Calculated properties

Compound	Symmetry	Functional	Result	expt.
delafossite AgCrO2	R-3m	HSE	calculated direct band gap 3.08 eV	smallest direct gap = 2.9 eV (powder, diffuse reflectance)
Mo4SiO8	F-43m, #216	r2SCANh	calculated direct band gap 2.14 eV; calculated E_gap with SO coupling 1.79 eV; mass density 6.46 g/cm3	-
Ga3W2Se7	P-6, #174	HSE06+D3	calculated direct band gap 1.91 eV; calculated E_gap with SO coupling 1.53 eV; mass density 7.07 g/cm3; E_compound − E_competing phases 29 meV/atom	-
Al4As2S3	P1, #1	HSE	calculated direct band gap 3.09 eV	-
Si(SeO3)2	P4_2/m, #84	HSE06+D3	calculated direct band gap 5.66 eV; mass density 3.01 g/cm3; E_compound − E_competing phases 167 meV/atom	-
kyanite (Al2SiO5)	P-1	HSE	calculated direct band gap 7.82 eV	band gap = 9.4 eV (kyanite, 300 K, normal-incidence specular reflectance)
KCuGeS3	C2/c, #15	HSE	calculated direct band gap 1.21 eV	-
Ca2OBr2	P2_1/m, #11	HSE	calculated direct band gap 5.32 eV	-
HgBe2Te3	Cc	HSEsol	calculated direct band gap 2.31 eV; mass density 6.59 g/cm3	-
ordered Hf0.5Ti0.5O2	C2/c, #15	r²SCAN	calculated direct band gap 3.69 eV	-
orthorhombic-I zirconia	-	HSE	calculated direct band gap 5.52 eV	ZrO2 (monoclinic, P21/c): smallest direct gap = 5.3 eV (electron energy loss spectroscopy)
SrTa2Si4O14	Amm2, #38	HSEsol	calculated direct band gap 5.42 eV; mass density 4.43 g/cm3; E_compound − E_competing phases 29 meV/atom	-